First-principles data

With r2SCAN, we obtain for hexagonal Laves phase HoMg<sub>2</sub> an electrons per atom (filled shells, Ho 5d) of 2.4 and a band centre from the Fermi level (filled shells, Ho 5d) of -1.19 eV.

Calculations on La<sub>2</sub>Ag<sub>2</sub>In (#65) with r2SCAN yield an interband ε2 (0.5 eV) of 81, an interband ε2 (0.75 eV) of 60, an interband ε2 (1 eV) of 33, an interband ε2 (1.25 eV) of 19, an interband ε2 (1.5 eV) of 17 and an interband ε2 (2 eV) of 17.

Calculations on SrAlSi (#109) with r2SCAN yield a mean Bader basin volume (Sr) of 19.5 Å³, a mean Bader basin volume (Al) of 16.4 Å³ and a mean Bader basin volume (Si) of 37.3 Å³.

With r²SCAN+U shifted to the HSE06 gap, we obtain for LiCuMnCl<sub>6</sub> (#102) a refractive index at long wavelengths of 2.11, an electronic permittivity of 4.46, a refractive index at 589 nm of 2.77, a birefringence at long wavelengths of 0.213, a birefringence at 589 nm of 0.469 and an onset of direct absorption at 1 per μm of 2.24 eV.

Calculations on CrNiRuAl (#216) with r²SCAN with spin–orbit coupling yield a spin magnetisation of 0.69 T.

With HSE06, we obtain for LiBa<sub>2</sub>AgP<sub>2</sub> (#187) a calculated band gap of 1.13 eV.

Calculations on SrNiRhCu (R3m) with r2SCAN yield a unscreened plasma energy of free electrons of 3.10 eV, a least unscreened plasma energy over polarisations of 2.12 eV, a lowest plasmon of 7.11 eV, a plasmonic quality −ε1/ε2 at 633 nm of 0.18, a sunlight absorbed by an opaque piece of 46 % and a daylight through a 10 nm film of 28 %.

Calculations on Nb<sub>10</sub>Ga<sub>3</sub>Sn<sub>3</sub> (#42) with r2SCAN yield a states at Fermi level with spin-orbit coupling of 0.64 per eV per atom.

Calculations on La<sub>3</sub>NSe<sub>2</sub> (#15) with r²SCAN+rVV10 yield an electrons per atom (filled shells, Se 4p) of 4.4 and a band centre from the Fermi level (filled shells, Se 4p) of -4.12 eV.

With r2SCAN, we obtain for SrEuTcH<sub>6</sub> (#216) an electron density of states mass of 8.7 m_e, an effective density of conduction states at 300 K of 6.4e+20 per cm³, a distance to the next conduction band of its spin of 1.73 eV, a distance to the conduction bottom of the other spin of 1.75 eV, a hole mass of 15 m_e and a hole density of states mass of 16 m_e.

Calculations on double perovskite Sr<sub>2</sub>CoUO<sub>6</sub> with r²SCAN+U yield an electrons per atom (filled shells, Co 3d) of 7.1, a band centre from the valence band top (filled shells, Co 3d) of -2.66 eV, an electrons per atom (filled shells, U 6d) of 1.8, a band centre from the valence band top (filled shells, U 6d) of -3.84 eV, an electrons per atom (filled shells, U 5f) of 2.4 and a band centre from the valence band top (filled shells, U 5f) of -2.47 eV.

Calculations on IrSi64 (R-3m) with r2SCAN yield a calculated band gap of 0.00 eV.

With r2SCAN, we obtain for MnCo2NiN (P4/mmm) a mean Bader basin volume (Mn) of 10.0 Å³, a mean Bader basin volume (Co) of 10.7 Å³, a mean Bader basin volume (Ni) of 13.6 Å³ and a mean Bader basin volume (N) of 8.0 Å³.

Calculations on PbMgCdBr6 (P-31c) with r²SCAN+rVV10 yield a band centre from the valence band top (filled shells, Br 4p) of -1.62 eV.

With r2SCAN, we obtain for La<sub>2</sub>(CN<sub>2</sub>)<sub>3</sub> (#167) a distance to the next valence band of 0.00 eV.

With r2SCAN, we obtain for Hf<sub>3</sub>Pt<sub>4</sub>Bi<sub>2</sub>Sb<sub>2</sub> (#121) an energy above hull of 21 meV/atom, a cohesive energy of 5.52 eV/atom, a density of 12.6 g/cm³ and a formation energy with spin-orbit coupling of -0.809 eV/atom.

Calculations on Ni<sub>3</sub>Pd<sub>5</sub> (#123) with r2SCAN yield a plasma frequency of 6.11 eV, a rms Fermi velocity of 4.36 ×10⁵ m/s, a resistivity times mean free path of 7.79 ×10⁻¹⁶ Ω m², a lowest plasma frequency of 5.56 eV, a highest plasma frequency of 6.36 eV and a resistivity times mean free path along best axis of 6.85 ×10⁻¹⁶ Ω m².

Calculations on Ba<sub>3</sub>Y<sub>3</sub>MgSe<sub>8</sub> (#166) with r²SCAN+rVV10 yield a nearest neighbours (Mg–Se) of 2.84 Å, a nearest neighbours (Y–Se) of 2.87 Å and a nearest neighbours (Ba–Se) of 3.21 Å.

With r2SCAN, we obtain for Zr<sub>2</sub>CoAl<sub>3</sub> (#166) a unscreened plasma energy of free electrons of 2.56 eV, a lowest plasmon of 17.04 eV, a sunlight absorbed by an opaque piece of 44 %, a daylight through a 10 nm film of 25 % and a mean interband ε2 from 800 to 2500 nm of 40.

With r2SCAN, we obtain for TaNi<sub>9</sub>In<sub>2</sub> (#123) a resistivity times mean free path along worst axis of 29.8 ×10⁻¹⁶ Ω m² and a spin polarisation of current of 13 %.

Calculations on TlSrMnCl<sub>6</sub> (#147) with r²SCAN+U+rVV10 yield an electron mass (in the ab plane) of 1.9 m_e and an electron mass (along c) of 8.7 m_e.

With r2SCAN, we obtain for YPtSb (F-43m) a bulk over shear modulus of 2.04, a longitudinal sound speed of 4.34 km/s, a transverse sound speed of 2.36 km/s, a mean sound speed of 2.64 km/s, a Debye temperature of 273 K and a minimum lattice thermal conductivity of 0.61 W/(m K). When it is measured, the longitudinal speed of sound is 4.409 km/s (polycrystal, 92.4% dense, ultrasonic pulse echo), the transverse speed of sound is 2.512 km/s (polycrystal, 92.4% dense, ultrasonic pulse echo) and the Debye temperature is 283 K (polycrystal, 92.4% dense, from elastic constants, from ultrasonic pulse-echo speeds of sound).

Calculations on InHfIrO<sub>6</sub> (#102) with r2SCAN yield an electrons per atom (filled shells, Ir 5d) of 6.3, a band centre from the valence band top (filled shells, Ir 5d) of -4.04 eV, an electrons per atom (filled shells, O 2p) of 4.9 and a band centre from the valence band top (filled shells, O 2p) of -3.48 eV.

With r2SCAN, we obtain for SrRhOsO<sub>6</sub> (#149) a volume of 13.8 Å³ per atom.

Calculations on C<sub>10</sub>H<sub>7</sub>BF<sub>2</sub>N<sub>2</sub>O<sub>2</sub> (#2) with r²SCAN+rVV10 yield a field gradient Vzz (B) of -0.125 ×10²¹ V/m², a field gradient's asymmetry (B) of 0.96, a quadrupole coupling size (B) of 0.122 MHz and a highest NQR line (B) of 0.070 MHz.

Calculations on AgCoPtO<sub>4</sub> (#74) with r²SCAN+U yield an electron density of states mass of 2.7 m_e, an effective density of conduction states at 300 K of 1.1e+20 per cm³, a distance to the next conduction band of 0.17 eV, a hole mass of 6.1 m_e, a hole density of states mass of 13 m_e and an effective density of valence states at 300 K of 1.1e+21 per cm³.

With r²SCAN+rVV10, we obtain for K<sub>2</sub>PuCl<sub>5</sub> (#62) a volume of 26.8 Å³ per atom. Experimentally, it has a volume of 27.54 Å³/atom (diffraction).

Calculations on Cs3Bi(PO4)2 (P-3m1) with r²SCAN shifted to the HSE06 gap with spin–orbit coupling yield a refractive index at 589 nm (across c) of 1.79 and a refractive index at 589 nm (along c) of 1.78.

Calculations on NbAgZn<sub>2</sub> (#123) with r2SCAN yield a mean Bader charge (Nb) of 0.57 e, a mean Bader charge (Ag) of -0.26 e and a mean Bader charge (Zn) of -0.15 e.

Calculations on Hf<sub>2</sub>ON<sub>2</sub> (#1) with r²SCAN shifted to the HSE06 gap yield a refractive index at long wavelengths of 2.48, an electronic permittivity of 6.14, a refractive index at 589 nm of 2.57, a birefringence at long wavelengths of 0.024, a birefringence at 589 nm of 0.028 and a Abbe number of 20.

With r²SCAN+U shifted to the HSE06 gap, we obtain for BaFe(BO<sub>3</sub>)<sub>2</sub> (#2) an onset of direct absorption at 10 per μm of 1.60 eV and an efficiency of an ideal solar cell 0.5 μm thick by direct absorption of 28.9 %.

Calculations on TiPd<sub>5</sub>Au<sub>4</sub> (#12) with r2SCAN yield a mean Bader charge (Ti) of 1.63 e, a mean Bader charge (Pd) of -0.11 e and a mean Bader charge (Au) of -0.28 e.